Formula	Space group	System	Method	Remark	Result	measured
2H epsilon-gallium selenide	-	freestanding sheet, thickness of 2 layers	HSE06@PBE	-	E$_{vac}$ − E$_{CBM}$ 3.64 eV	GaSe (phase not stated): electron affinity 3.35 eV
ReMoS$_2$Se$_2$	C2/m, no. 12	-	optB86b-vdW	doubtful: it includes the strain energy of another functional's geometry	heat of formation -0.57 eV/atom	-
ZrMoS4	P-6m2	under -1.6% of biaxial strain in the (0001) plane	GGA-PBEsol	-	N(E) within ~0.4 eV of E$_F$ 0.190 states/eV per atom	-
In$_3$NPAs	P3m1, no. 156	-	MACE-MPA-0 (machine-learned potential)	-	C44 21.27 GPa	-
BiTaS$_2$Se$_2$	Cm, no. 8	freestanding sheet, thickness of 2 layers	LDA	-	N(E) within ~0.2 eV of E$_F$ 0.237 states/eV per atom	-
In$_2$AlGaO$_6$ (indium aluminum gallium oxide)	R3, no. 146	-	GGA-PBEsol	-	effective mass of electrons 0.23 m₀	-
In$_4$AlP$_4$As	Cm, no. 8	neutral Al-on-In antisite (site 3 of 4), pure-element reservoirs, 30-atom supercell	MACE-MPA-0 (machine-learned potential)	-	defect formation enthalpy ΔH$_f$ -0.66 eV	-
TiTaAlC (titanium tantalum aluminum carbide)	P$\bar{3}$m1, no. 164	(11$\bar{2}$0) facet, 4.6 Å slab	GGA-PBE	-	surface energy 2.58 J/m2	-
ordered Hf$_{0.75}$Zr$_{0.25}$O$_2$	I$\bar{4}$2m, no. 121	neutral Hf monovacancy (site 1 of 2), 24-site supercell	GGA-PBE	-	calculated widest gap in the density of states around E$_F$ 3.237 eV; calculated energy gap between occupied and unoccupied states 3.237 eV	-
ordered Sb$_2$Se$_{0.5}$Te$_{2.5}$ (010)	C2/m, no. 12	6.3 Å slab	WC	doubtful: it includes the strain energy of another functional's geometry	surface energy 0.51 J/m2	-
6H-zinc sulfide	-	neutral Zn monovacancy (site 2 of 3), 36-site supercell, μ_S at the S-rich limit	PBE+D4	doubtful: it includes the strain energy of another functional's geometry	defect formation enthalpy ΔH$_f$ 1.96 eV	-
ordered LaZn$_{0.5}$Hg$_{0.5}$	Fm$\bar{3}$m, no. 225	-	SCAN	-	N(E) within ~0.4 eV of E$_F$ 0.960 states/eV per atom	-
BiSbSeTe$_2$	R3m, no. 160	freestanding sheet, 1L	PBE+D3(BJ)	doubtful	E$_{vac}$ − E$_{CBM}$ 4.40 eV	-
Si3C	P-4m2	-	GGA-PBEsol	-	N(E) within ~0.4 eV of E$_F$ 0.139 states/eV per atom	-
CsO3Cl	Pmn21	(100) surface, 13.1 Å film	GGA-PBEsol	-	E$_{vac}$ − E$_{CBM}$ 1.01 eV	-
LiI (lithium iodide)	Fm$\bar{3}$m, no. 225	(110) facet, 10.5 Å slab	RPBE	-	E$_{vac}$ − E$_{CBM}$ 2.04 eV	LiI (Fm-3m): electron affinity 1.4 eV
Li$_2$AuCd intermetallic	Fm$\bar{3}$m, no. 225	-	AM05	-	N(E) within ~0.4 eV of E$_F$ 0.288 states/eV per atom	-
SbBN$_2$	P3m1, no. 156	C replacing N (site 4 of 4), on 1 of 16 sublattice sites	rev-vdW-DF2	-	N(E) within ~0.4 eV of E$_F$ 0.129 states/eV per atom	-
PdSe	P63/mmc	-	AM05	doubtful: it includes the strain energy of another functional's geometry	heat of formation -0.28 eV/atom	-
B2 ScRu	Pm-3m	-	PET-OMAD-S (machine-learned potential)	-	average volume per atom 15.8 A^3/atom	volume 16.43 Å³/atom (diffraction)
MgSiN2	P3m1	neutral Si-on-Mg antisite, 36-atom cell, from the pure elements	SevenNet-0 (machine-learned potential)	-	defect formation enthalpy ΔH$_f$ -0.13 eV	-
TaWSi$_4$ (tantalum tungsten silicide)	Cmmm, no. 65	(010) facet, 4.0 Å slab	GGA-PBE	-	work function 4.54 eV	-
IrCuAl$_2$ intermetallic	Cmme, no. 67	(110) facet, 10.8 Å slab	GGA-PBEsol	doubtful: it includes the strain energy of another functional's geometry	surface energy 1.83 J/m2	-
GaAlSb2	C2/m	neutral Ga-on-Sb antisite, 32-atom cell	GGA-PBE	-	N(E) within ~0.4 eV of E$_F$ 0.417 states/eV per atom	-
wolframite-type scandium tantalate	P2/c, no. 13	neutral Ta-on-Sc antisite, 24-site supercell	LDA	doubtful: the moment doesn't fit the electron count, so bands are partly filled on this k-mesh	net spin magnetic moment per cell 1.818 μ_B; largest atomic spin magnetic moment 0.730 μ_B	-
MoRu7	Cmm2	neutral Ru vacancy (site 4 of 4), 32-atom cell, Mo-rich	MACE-MPA-0 (machine-learned potential)	-	defect formation enthalpy ΔH$_f$ 2.81 eV	-
Cs₂PdI₆	I4/mmm	-	GGA-PBEsol	-	calculated smallest valence-to-conduction band gap at the same k-point 0.767 eV	-
Hf$_2$TiCN$_2$	P3m1, no. 156	neutral Hf-on-Ti antisite (next to 6 N), 36-site supercell	GGA-PBE	-	average outward breathing displacement of the defect's nearest neighbours 0.026 angstrom; maximum host-atom displacement 0.046 angstrom	-
TaWN$_2$ (tantalum tungsten nitride)	P$\bar{6}$m2, no. 187	(11$\bar{2}$0) facet, 8.7 Å slab	GGA-PBE	-	mean nearest-neighbor separation 2.130 angstrom; slab thickness between the outermost nuclei 7.189 angstrom; minimum distance between any two atoms 2.042 angstrom	-
InGaSe2	P3m1	-	HSE	-	calculated band gap 1.15 eV	-
PtNiGeSi (010)	P2$_1$/m, no. 11	3.5 Å slab	GGA-PBEsol	-	surface energy 1.39 J/m2	-
HfSe (hafnium selenide)	P$\bar{6}$m2, no. 187	(11$\bar{2}$0) facet, 5.2 Å slab	r²SCAN	-	work function 3.57 eV	-